SrAlSiN3 in Cc was studied in HSE06, where its calculated band gap equals 4.60 eV.
tetragonal LaNbO4 in I4_1/a was studied in HSE06, where its calculated band gap equals 5.78 eV. Measurements on LaNbO4 (C2/c) find an optical gap of 4.35 eV (from a fit that allows for excitons, at an unstated temperature, by diffuse reflectance, on a powder).
Within HSE06, monoclinic Pb5Cu2Se6 in C2/m is found to have a calculated band gap of 0.59 eV.
orthorhombic MgZnSiO4 in Imma was studied in r²SCAN, where its calculated band gap equals 3.97 eV.
MoN2 in P-6m2 was studied in HSE06, where its calculated band gap equals 1.29 eV.
Within HSE06, orthorhombic HgCd3As2Br2 in Pmma is found to have a calculated band gap of 1.81 eV.
orthorhombic TaWOsB in Cmc2_1 was studied in PBEsol, where its calculated band gap equals 0.00 eV.
BaMgPt2O6 in Cmcm was studied in r²SCAN, where its calculated band gap equals 2.55 eV.
hexagonal RuOs3Al12 in P-6m2 was studied in HSE06, where its calculated band gap equals 0.00 eV.
Mn3Sb2S6 in Cmc21 was studied in HSE06, where its calculated band gap equals 1.74 eV.
rhombohedral K2TaNbO6 in R3m was studied in r²SCAN, where its calculated band gap equals 2.64 eV. In the lab, KTa0.5Nb0.5O3 (alloy) shows a band gap of 3.6 eV.
Gd2W3O12 in Ia-3d was studied in r²SCAN, where its calculated band gap equals 4.99 eV.
Within r2SCANh, Cu4InB6Se6 in R-3 is found to have a calculated band gap of 0.98 eV.
K2BiTi2NbO9 in Pmm2 was studied in HSE06, where its calculated band gap equals 3.73 eV.
trigonal ordered Ga0.2Al0.8As in P3m1 was studied in DD-r2SCANH with spin-orbit coupling, where its calculated band gap equals 2.25 eV.
TaW2ReS8 in Amm2 was studied in HSE06+D3, where its calculated band gap equals 1.50 eV.
Within HSE06, trigonal Ga5Se6 in P-3 is found to have a calculated band gap of 1.22 eV.
Within HSE06, orthorhombic Al2SiB2 in Pnma is found to have a calculated band gap of 0.39 eV.
BaSnGe in P212121 was studied in HSE06, where its calculated band gap equals 0.54 eV.
Within DD-RSH-CAM with spin-orbit coupling, tetragonal Bi4Au2O9 in P-42_1c is found to have a calculated band gap of 2.61 eV.
Dy2MgCu2 in P4/mbm was studied in r²SCAN (remark: 4f levels left out), where its calculated band gap equals 0.00 eV.
chalcopyrite ZnGeAs2 was studied in HSE06, where its calculated band gap equals 1.04 eV. In the lab, ZnGeAs2 (I-42d) shows a band gap of 1.15 eV.
Within HSE06, Cs3H2I in P-3m1 is found to have a calculated band gap of 3.64 eV.
trigonal AgAlP2Se3S3 in P-3 was studied in HSE06, where its calculated band gap equals 2.56 eV.
Within DD-r2SCANH with spin-orbit coupling, orthorhombic Rb5SnP3 in Pnma is found to have a calculated band gap of 1.89 eV.
CdZnGe2O6 in R3 was studied in HSE06, where its calculated band gap equals 3.20 eV.
Within HSE06, RbRhTe2 in R-3m is found to have a calculated band gap of 1.07 eV.
Within HSE06, orthorhombic SrSe3 in Pca2_1 is found to have a calculated band gap of 1.28 eV.
rhombohedral Mg2Pt3O8 in R-3m was studied in DD-r2SCANH with spin-orbit coupling, where its calculated band gap equals 2.66 eV.
cubic LiTcGa2 in Fm-3m was studied in r²SCAN, where its calculated band gap equals 0.00 eV.
Pd2TeSe2 in R-3m was studied in rev-vdW-DF2, where its calculated band gap equals 0.00 eV.
Within HSE06, orthorhombic KBiO3 in Cmcm is found to have a calculated band gap of 2.08 eV. As measured, KBiO3 (phase not stated) has a band gap of 2.04 eV.